First-principles data

Calculations on neutral Va_S in ordered ZnS0.5Se0.5 (space group P-4m2) (32 atoms per supercell) with HSE06@PBE yield a calculated largest eigenvalue gap in the neighborhood of the Fermi level of 2.715 eV and a calculated HOMO-LUMO gap of 2.715 eV. With DFT (PBEsol), we obtain for Co2PtAl (space group Pmmm) a formation energy per atom of -0.28 eV/atom. With DFT (PBE), we obtain for the (110) facet of NiH (space group Fm-3m) (5.3 Å thick film) (remark: doubtful) an electronic density of states near the Fermi level (within about 0.2 eV) of 0.638 states/eV per atom. Calculations on neutral Ga_Sc (site 2 of 2) in ordered Sc0.75Ga0.25N (space group P4/mmm) (supercell size: 32 atoms, reference: pure elements) with SCAN (remark: doubtful: it includes the strain energy of another functional's geometry) yield a defect formation energy of 4.61 eV. With RPBE, we obtain for a sheet of alpha-GeSe (space group Pnma) (1 layer) (remark: doubtful) a mh* (harmonic average over directions) of 0.184 m_e. Calculations on the (010) surface of In3Al2GaN6 (space group Cm) (5.0 Å film) with PBE0@PBE yield a calculated bandgap energy of 2.26 eV. Calculations on ordered Ta0.25Nb0.75Co2 (space group R3m) with DFT (PBEsol) yield a unit cell dimension a of 4.699 Å and a c of 23.01 Å. Calculations on the (010) facet of SrCaPt2Cd (space group Imm2) (8.8 Å thick film) with DFT (PBEsol) yield a mean distance to the closest neighbouring atom of 2.769 Å, a film thickness t from the outermost nuclear positions of 7.864 Å and a shortest interatomic distance of 2.522 Å. Calculations on the (11-20) facet of MgPb3 (space group P-6m2) (7.0 Å thick film) with DFT (PBEsol) yield a WF of 3.68 eV. With WC, we obtain for the (10-10) facet of NaInO2 (space group R-3m) (5.7 Å thick film) (remark: doubtful: it includes the strain energy of another functional's geometry) a surface energy of 1.54 J m-2. With PET-OMat-S (machine-learned potential), we obtain for LuZrSb (space group I4/mmm) a formation energy per atom of -0.73 eV/atom. Calculations on a neutral Hg-on-Bi antisite in K2Hg2BiSb (space group P-6m2) (24-atom cell) with HSE06+D3(BJ) (remark: doubtful: the step to a band edge, which was taken from another method's bands, may not hold here) yield a calculated HOMO-LUMO gap of 0.000 eV. With PET-OMat-S (machine-learned potential), we obtain for ZB GaAs a polycrystalline shear modulus in the Voigt-Reuss-Hill approximation of 38.56 GPa, a Young's modulus (Voigt–Reuss–Hill average) of 94.95 GPa, an elastic stiffness constant C11 of 95.25 GPa, an elastic stiffness constant C12 of 40.71 GPa, an elastic stiffness constant C44 of 48.63 GPa and a Poisson's ratio (Voigt–Reuss–Hill average) of 0.231. Experiment gives it a shear modulus of 46.6 GPa, a Young's modulus of 120 GPa (zincblende), a C11 of 119 GPa (zincblende, 300 K, recommended value), a C12 of 53.8 GPa (cubic, single crystal), a C44 of 59.4 GPa (at room temperature, on a single crystal) and a Poisson's ratio of 0.24. With r2SCAN meta-GGA, we obtain for LaRhSb (space group P-62m) (remark: doubtful: it includes the strain energy of another functional's geometry) a formation energy per atom of -1.05 eV/atom. With DFT (PBE), we obtain for the (0001) facet of Ni2In3 (space group P-3m1) (21.1 Å thick film) a WF of 3.98 eV. Calculations on the (010) facet of ordered WGe0.5Si1.5 (space group Amm2) (9.2 Å thick film) with r2SCAN meta-GGA (remark: doubtful) yield an electronic density of states near the Fermi level (within about 0.2 eV) of 0.426 states/eV per atom.